{"formula": "Zn2GeMo2O8", "sg": "P63cm", "xc": "HSE", "calculated energy gap [eV]": 3.01}
{"formula": "KZnSb", "sg": "Pnma", "xc": "HSE06+D3", "average volume per atom [Å³/atom]": 24.9, "measured": "KZnSb (P63/mmc): volume = 31.24 Å³/atom (diffraction)"}